* cubic NbCoIrGa (F-43m): r2SCAN meta-GGA volume 14.4 Å³ per atom
* Eu2CrH6 (Fm-3m): r2SCAN meta-GGA volume 11.2 Å³ per atom
* antifluorite K₂PtCl₆: r2SCAN+rVV10 volume 25.1 Å³ per atom [measured: volume 25.18 Å³/atom (98 K, diffraction)]
* orthorhombic La₅Ag₂N₂ (Ima2): r2SCAN+rVV10 volume 27.1 Å³ per atom
* tetragonal Cs₅PdAuO₂ (P4/mmm): r2SCAN+rVV10 volume 35.7 Å³ per atom
* rhombohedral NaBi₂FeO₆ (R3): r2SCAN+U volume 13.5 Å³ per atom
* tetragonal ordered Hf₀.₅Ti₀.₅CuSi₂ (P4mm): r2SCAN meta-GGA volume 14.3 Å³ per atom
* monoclinic Ta₄Cr₂C₃P₃ (C2/c): r2SCAN meta-GGA volume 12.8 Å³ per atom